Simulation summary

compound; symmetry; system; measured; functional; remark; result
Ti2PbCaO6; P4/mmm, tetragonal; -; -; GGA-PBEsol; -; "a 3.880 angstrom; length of lattice vector c 7.769 angstrom; D_calc 6.234 g/cm^3; average distance from each atom to its closest neighbor 2.088 angstrom; smallest first-neighbour distance of titanium 1.903 angstrom; largest Ti–ligand distance in the first coordination shell 1.981 angstrom"
Mn6Cd2CN; P4/mmm; -; -; PET-OMat-S (machine-learned potential); -; enthalpy of formation -0.06 eV atom⁻¹
Ti2Pb3SiO9; P4/mmm, tetragonal; -; -; GGA-PBEsol; -; "D_calc 8.579 g/cm^3; average distance from each atom to its closest neighbor 2.047 angstrom; a 3.882 angstrom; length of lattice vector c 11.42 angstrom; average nearest-neighbor distance at the 6-coordinate Si site 1.871 angstrom"
fluorite RuO2; -; pressure: 3 GPa; RuO2 (P42/mnm) at ambient pressure: volume = 10.45 Å³/atom (diffraction); GGA-PBEsol; -; average volume per atom 9.0 Å³/atom
Y3InN4; Pm-3m; -; -; DFT-LDA; -; average volume per atom 13.7 Å³/atom
CoFe3; Cmmm, orthorhombic; -0.8% [100] uniaxial strain; -; GGA-PBEsol; -; "largest Fe–ligand distance in the first coordination shell 2.431 angstrom; mean transverse normal strain 0.276 %"
Zn5HgTe6; Cm, monoclinic; -; -; DFT-LDA; -; hole effective mass mh* harmonically averaged over directions 0.164 m_0
ordered Sc0.25Al0.25In0.5N; P2/m, monoclinic; +2% (001) biaxial strain; -; GGA-PBE; -; "energy difference ΔE with respect to the unstrained lattice 11.15 meV per atom; mean in-plane normal stress in the tension-positive convention 7.441 GPa"
ordered Cd0.75Hg0.25S0.75Se0.25; P3m1, trigonal; -; -; PET-MAD-S 1.6 (machine-learned potential); -; average volume per atom 26.4 Å³/atom
ordered In0.25Ga0.25Al0.5N; Pm, monoclinic; +2.25% (010) biaxial strain; -; GGA-PBEsol; -; calculated direct band gap 1.290 eV
ordered CuCrP0.5As0.5; P4mm, tetragonal; -; -; rev-vdW-DF2; -; "DOS within ~0.2 eV of EF 0.488 states/eV per atom; DOS spin polarization near EF -1.37 %; highest spin magnetic moment among all atomic sites 2.451 Bohr magnetons"
V2Ti3CN4; R3m, rhombohedral; pressure: 9 GPa; -; GGA-PBE; -; DOS within ~0.2 eV of EF 0.470 states/eV per atom
Ge2N2O; Imm2, orthorhombic; +1.5% [010] uniaxial strain; -; GLLB-SC; -; hole effective mass mh* harmonically averaged over directions 1.520 m_0
rutile SnO2; P4_2/mnm, tetragonal; +1.5% axial strain along [100] at fixed cross-section; -; SevenNet-l3i5 (machine-learned potential); -; "energy difference ΔE with respect to the unstrained lattice 1.825 meV per atom; uniaxial tensile stress (negative in compression) 3.057 GPa"
Al3Cu2Ni; P4/mmm, tetragonal; in the PtCu2Al3 lattice; -; GGA-PBEsol; -; calculated Eg 0.00 eV
WO2Br2; Pmma, orthorhombic; +1% axial strain along [100] at fixed cross-section; -; rev-vdW-DF2; -; calculated direct band gap 0.682 eV
anti-NiAs-type NbN; -; -; -; GGA-PBEsol; without LO-TO splitting; ω_max(Γ) 661 1/cm
R8 Si; -; -; bulk modulus = 108 GPa (Si-XII (r8), pressure derivative fixed at 5, compression); Tersoff (force field); -; bulk elastic modulus 91 GPa
monoclinic AlNbO4; C2/m; +1.5% biaxial strain in the (100) plane; -; GGA-PBE; doubtful; hole effective mass mh* harmonically averaged over directions 3.166 m_0
Zn3In2S6; P3m1; -; volume = 22.29 Å³/atom (diffraction); SevenNet-l3i5+D3(BJ) (machine-learned potential); -; average volume per atom 21.5 Å³/atom
SiC; R-3m; -; -; MEAM (force field); -; lowest q = 0 optical phonon frequency ν_opt (minus sign if imaginary) 328.7 1/cm
Pb2ZrTiO6; R3m; -; -; GGA-PBE; doubtful: it includes the strain energy of another functional's geometry; structural energy difference relative to the Pmm2 form 3.92 meV per atom
NiFeB2; Pmc2_1, orthorhombic; +2.25% (001) biaxial strain; -; GGA-PBEsol; -; "a 3.107 angstrom; cell parameter along the b axis 3.990 angstrom; length of lattice vector c 5.067 angstrom; D_calc 7.200 g/cm^3; average distance from each atom to its closest neighbor 1.976 angstrom; smallest first-neighbour distance of nickel 2.094 angstrom"
CuGdLaO4; Cmcm, orthorhombic; -; -; SevenNet-l3i5 (machine-learned potential); -; average volume per atom 13.9 Å³/atom
CdSnCs2Br3Cl3; Pmmm, orthorhombic; -; -; MACE-MPA-0 (machine-learned potential); -; lowest q = 0 optical phonon frequency ν_opt (minus sign if imaginary) -67.18 1/cm
BiSb; R3m, rhombohedral; -; -; GGA-PBEsol; -; average volume per atom 33.7 Å³/atom
ordered PbSe0.5Te0.5; R-3m, rhombohedral; +2% (0001) biaxial strain, out-of-plane dimension fixed; -; PET-MAD-S 1.6 (machine-learned potential); -; "energy difference ΔE with respect to the unstrained lattice 7.293 meV per atom; mean in-plane normal stress in the tension-positive convention 1.740 GPa"
ordered AlAs0.25P0.75; P-43m, cubic; -0.75% (111) biaxial strain; -; GGA-PBE; -; calculated direct band gap 1.252 eV
GdKO2; R-3m, rhombohedral; -; -; r²SCAN; -; average volume per atom 16.6 Å³/atom
Cd2MgS2Se; P3m1, trigonal; -0.8% (11-20) biaxial strain; -; GGA-PBEsol; -; "a 4.128 angstrom; length of lattice vector c 10.05 angstrom; D_calc 4.357 g/cm^3; average distance from each atom to its closest neighbor 2.497 angstrom; smallest first-neighbour distance of cadmium 2.516 angstrom; largest Cd–ligand distance in the first coordination shell 2.623 angstrom"
LiSbTe2; R-3m; -; -; GGA-PBEsol; -; "a 4.273 angstrom; length of lattice vector c 20.77 angstrom; D_calc 5.823 g/cm^3; average distance from each atom to its closest neighbor 2.994 angstrom"
Sn2CuAu; P3m1, trigonal; -2% [0001] uniaxial strain; -; r²SCAN; -; calculated Eg 0.00 eV